Simulation summary

formula, symmetry, system, functional, remark, result, expt.
LiLa2TaO6, P2_1/c, at 12 GPa, HSE06, -, theoretical min. direct gap 5.653 eV, -
Hf2Ge, I4/mcm, "(110) biaxial strain, ε = +0.8%", HSE06, -, E_strain 2.224 meV/atom; avg. in-plane stress (+ = tension) 2.142 GPa, -
AuIn2, Pnma, -2% biaxial strain in the (010) plane, PBEsol, doubtful, E_strain 4.986 meV/atom, -
Ta3CrAl2C2, P3m1, -, PBEsol, without LO-TO splitting, maximum zone-center phonon frequency (no LO-TO splitting) 693 cm^-1, -
Ta2MnPd9, I4/mmm, "I4/mmm-ordered, unlike-pair fraction 56%", PET-OMat-S (machine-learned potential), -, V/N 15 Å³/atom, -
Cd2AuGaSe4, I-42m, -, r²SCAN, -, formation energy -0.6 eV per atom, -
sulvanite-type Cu3TaS4, P-43m, -, optB88-vdW, -, harmonic mean of the directional hole effective masses 0.783 m0, -
Zr2HfS2Se4, P3m1, +1.5% biaxial strain in the (0001) plane, rVV10, -, V/N 25 Å³/atom, -
Eu3MgPt4, P4/mmm, -, HSE06, -, net spin moment 2.6 μB per atom, -
In3Al4As4P3, R3m, -, SevenNet-0 (machine-learned potential), -, formation energy -0.4 eV per atom, -
Sr4Ti3O10, I4/mmm, -, HSE06, -, theoretical Eg 3.3 eV, "Sr4Ti3O10 (I4/mmm): band gap = 3.39 eV (film, 49.3 nm, in the basal plane, ellipsometry and reflectivity)"
Ti2NbCrC3, Cm, -, PET-OMat-S (machine-learned potential), -, bulk elastic modulus 204 GPa, -